DFT results

| crystal | symmetry | experimental value | functional | remark | volume [Å3/atom] |
|---|---|---|---|---|---|
| B1 lead monoselenide | - | volume = 28.67 Å³/atom (298 K, diffraction) | SevenNet-l3i5 (machine-learned potential) | - | 30.1 |
| tetragonal BTaO₄ | I4₁/amd, #141 | volume = 8.82 Å³/atom (diffraction) | DFT-PBE | - | 9.1 |
| hexagonal MnFeP | P-62m | - | MACE-MPA-0 (machine-learned potential) | doubtful: it relaxed to a cell whose proportions differ from the given one's by over 8% | 11.1 |
| La2NiSi3 | P-6m2 | - | DFT (LDA) | - | 19.9 |
| monoclinic digallium trisulfide | - | volume = 21.34 Å³/atom (294 K, diffraction) | DFT-PBE | - | 23.0 |
| PbZnSSe | P63mc | - | PET-MAD-S 1.6 (machine-learned potential) | - | 25.9 |
| ThCd2 | P6/mmm | - | DFT-PBEsol | - | 24.4 |
| cubic strontium titanium trioxide | - | volume = 11.85 Å³/atom (diffraction) | SCAN | - | 12.0 |
| BiSb2AsSeTe5 | Cm | - | r2SCAN+D3(BJ) | - | 31.3 |
| wurtzite cadmium monosulfide | P6₃mc, #186 | volume = 25.12 Å³/atom (diffraction) | DFT (LDA) | - | 24.1 |
| trigonal GaVGe₂ | P3m1, #156 | - | DFT-PBEsol | - | 19.0 |
| monoclinic Pt₂SSe₃ | Cm, #8 | - | DFT (LDA) | - | 19.1 |
| monoclinic InAl | Pm, #6 | - | PET-OMat-S (machine-learned potential) | doubtful: it relaxed to a cell whose proportions differ from the given one's by over 8% | 22.6 |
| rhombohedral Au₄Ag | R-3m, #166 | - | DFT-PBEsol | - | 16.9 |
| rhombohedral MgPbCSe | R3m, #160 | - | DFT-PBEsol | - | 22.6 |
| orthorhombic Cs₂Pd₃Se₄ | Fmmm, #69 | - | SevenNet-0 (machine-learned potential) | - | 30.6 |
| B20 PtAl | P2₁3, #198 | - | DFT-PBE | - | 14.8 |
| Be3Zn3S4Se2 | Cm | - | SevenNet-0 (machine-learned potential) | - | 18.4 |
| alpha-quartz germanium(IV) oxide | P3₁21, #152 | volume = 13.53 Å³/atom (diffraction) | PW91 | - | 14.0 |
| monoclinic GeSi₂N₄ | Pm, #6 | - | PET-OMat-S (machine-learned potential) | - | 11.3 |
| monoclinic HfTiGeSiO₈ | Pm, #6 | - | MACE-MPA-0 (machine-learned potential) | - | 10.2 |
| trigonal CoPtCu | P3m1, #156 | - | EAM (force field) | - | 12.4 |
| monoclinic SnSSe | C2/m, #12 | - | PET-OMat-S+D3(BJ) (machine-learned potential) | - | 24.3 |
| V2CrTa3C6 | P-6 | - | r2SCAN+rVV10 | - | 10.8 |
| monoclinic zinc germanium dinitride | P2₁/c, #14 | ZnGeN2 (Pna21): volume = 11.40 Å³/atom (diffraction) | DFT-PBEsol | - | 12.0 |
| monoclinic HfPtTe₄ | C2/m, #12 | - | DFT (LDA) | - | 26.9 |
| monoclinic NiVTe₄ | P2₁/m, #11 | - | PET-OMat-S (machine-learned potential) | - | 25.9 |
| 3R-MoSSe | R3m, #160 | - | rev-vdW-DF2 | - | 19.2 |
| In6P2SbAs3 | Pm | - | SevenNet-l3i5 (machine-learned potential) | - | 29.6 |
| cubic Hf₃SnC₄ | P-43m, #215 | - | DFT-PBE | - | 16.3 |
| LaAg2 | Imma | - | DFT-PBEsol | - | 23.3 |
| orthorhombic TiNbP₂ | Imm2, #44 | - | DFT-PBE | - | 15.8 |